DFT results

- WSb2 (C2/m, No. 12): r²SCAN density 10.98 g/cm³, mean distance to the nearest neighbour 2.791 Å, lattice constant a 10.04 Å, lattice constant b 3.609 Å, lattice constant c 8.229 Å, β of the conventional cell 119.9 °
- 2H-LiNbS2 (P63/mmc), -2.4% uniaxial strain along [11-20]: CHGNet 0.3.0 (machine-learned potential) volume 15.8 Å³ per atom; vs measured: unstrained LiNbS2 (P63/mmc): volume 15.49 Å³/atom (diffraction)
- CuInSe2 (P-4m2, No. 115): GGA-PBE volume 25.4 Å³ per atom; vs measured: CuInSe2 (I-42d): volume 24.30 Å³/atom (293 K, diffraction)
- FeNbO2Se2 (Cmmm, No. 65), in the unit cell of AlNbO2Se2: GGA-PBE (remark: doubtful) density of states within about 0.2 eV of the Fermi level 0.523 states/eV per atom
- IrNiGeSi (Pmc21, No. 26): MACE-MPA-0 (machine-learned potential) formation energy -0.42 eV per atom
- MgGeN2 (R3m): PBEsol0 computed band gap 1.91 eV; vs measured: MgGeN2 (Pna21): band gap 4.28 eV (film, optical transmittance)
- SnAl2SiO6 (R3, No. 146): GGA-PBEsol hole mass (harmonic mean over directions) 1.723 m_e
- CoPdGe2 (P21, No. 4), -1% (001) biaxial strain: GGA-PBEsol lattice constant a 4.712 Å, lattice constant b 4.679 Å, lattice constant c 5.022 Å, density 9.318 g/cm³, mean distance to the nearest neighbour 2.382 Å, shortest distance from Pd to its first shell of neighbours 2.470 Å
- Ba2ZrSnO6 (P4/mmm, No. 123), -1.5% (100) biaxial strain: GGA-PBEsol volume 14.1 Å³ per atom
- Rh5Ga2As (Pbam, No. 55), +1.5% (100) biaxial strain: GGA-PBEsol density of states within about 0.4 eV of the Fermi level 0.541 states/eV per atom, mean in-plane stress, positive in tension 4.381 GPa
- Hg5S4Te (I-4m2, No. 119), +1% (100) biaxial strain: DFT-LDA energy relative to the unstrained cell 1.316 meV/atom, mean in-plane stress, positive in tension 0.825 GPa
- Cs2PbF6 (Fm-3m, No. 225), in the unit cell of Cs2GeF6: HSE06@PBE computed band gap 5.53 eV
- hcp Pd, -2% (10-10) biaxial strain: GGA-PBEsol (remark: without LO-TO splitting) highest zone-center phonon 236 cm⁻¹
- Ba2ZrPbO6 (Fm-3m), -1% biaxial strain in the (111) plane: GGA-PBE volume 15.8 Å³ per atom
- Sb3GaSe2Te4, sheet: GGA-PBE hole mass (harmonic mean over directions) 0.528 m_e
- K5NBr2 (P4/mmm, No. 123): r²SCAN (remark: doubtful) density of states within about 0.2 eV of the Fermi level 0.145 states/eV per atom
- Pt3Ni3Pb2 (P-4m2, No. 115): PET-OMat-S (machine-learned potential) elastic constant C44 47.25 GPa
- SnPtSe4 (P-3m1, No. 164), -1.5% (0001) biaxial strain: rVV10 strain normal to the (0001) plane 2.490 %
- MoSnS4 (P-4m2, No. 115): GGA-PBE density of states within about 0.2 eV of the Fermi level 0.809 states/eV per atom
- GaAlNP (R3m): PET-OMAD-S (machine-learned potential) lowest optical phonon at the zone centre (negative if imaginary) 116.2 cm⁻¹
- 2H-SnS2 (P-3m1), +2% uniaxial strain along [1-100]: PET-OMAD-S+D3(BJ) (machine-learned potential) lowest optical phonon at the zone centre (negative if imaginary) 202.2 cm⁻¹
- Pt4Au3 (R3m, No. 160): EAM (force field) bulk modulus 158 GPa
- WMo3S8 (Imm2, No. 44), -1.2% (010) biaxial strain: GFN1-xTB (tight binding) (remark: doubtful: it relaxed to a cell whose proportions differ from the given one's by over 8%) hole mass (harmonic mean over directions) 1.032 m_e, energy relative to the unstrained cell 3.231 meV/atom, mean in-plane stress, positive in tension -2.501 GPa
- NaBaZrBiO6 (F-43m, No. 216): GGA-PBEsol computed smallest direct gap 1.361 eV
- rock-salt VC (Fm-3m, No. 225), -1% (001) biaxial strain: r²SCAN volume 8.8 Å³ per atom; vs measured: unstrained VC (Fm-3m): volume 9.14 Å³/atom (diffraction)
- Fe2Si (P63/mmc, No. 194): GGA-PBEsol density of states within about 0.2 eV of the Fermi level 0.966 states/eV per atom, spin polarisation near the Fermi level -40.63 %, largest spin moment on one atom 2.045 μB
- Heusler MnPt2Al (Fm-3m), on the lattice of MnAu2Al: DFT-LDA density of states within about 0.2 eV of the Fermi level 0.522 states/eV per atom, mean Fermi velocity 6.434 10⁵ m/s, spin polarisation near the Fermi level -17.66 %, largest spin moment on one atom 3.771 μB
- CdCl2 (R-3m): PBE+D3(BJ) elastic constant C33 22.98 GPa, elastic constant C44 6.22 GPa, Poisson's ratio (Hill average) 0.297
- WC-type NbN, +2% (0001) biaxial strain: PET-MAD-S 1.6 (machine-learned potential) lowest optical phonon at the zone centre (negative if imaginary) 493.3 cm⁻¹
- InGa2As3 (Imm2, No. 44): PBEsol+D3(BJ) formation energy -0.24 eV per atom
- ScGaO3 (R32, No. 155), 8 GPa: GGA-PBE change in volume -3.958 %
- cubic SnTiO3 (Pm-3m, No. 221): RPBE (remark: doubtful) electron effective mass 0.65 electron masses